Calculations on CsPbI2Br (No. 62) with optB88-vdW yield a cell parameter a of 9.080 Å, a b of 11.685 Å and a cell parameter along the c axis of 8.483 Å.

Calculations on Ta5Ge3 (No. 140) with r2SCAN+D4 yield a cell parameter a of 6.618 Å and a cell parameter along the c axis of 12.003 Å. In experiments on it, a = 6.6, c = 12.01 Å (α, tetragonal).

Calculations on antiperovskite MgNi3C with r2SCAN meta-GGA yield a cell parameter a of 3.782 Å. Experiment gives it a = 3.806 Å (cubic antiperovskite, powder).

With DFT (PBE), we obtain for spinel Co3O4 a cell parameter a of 8.102 Å. In the lab, Co3O4 (Fd-3m) shows a = 8.084 Å (cubic spinel, powder XRD).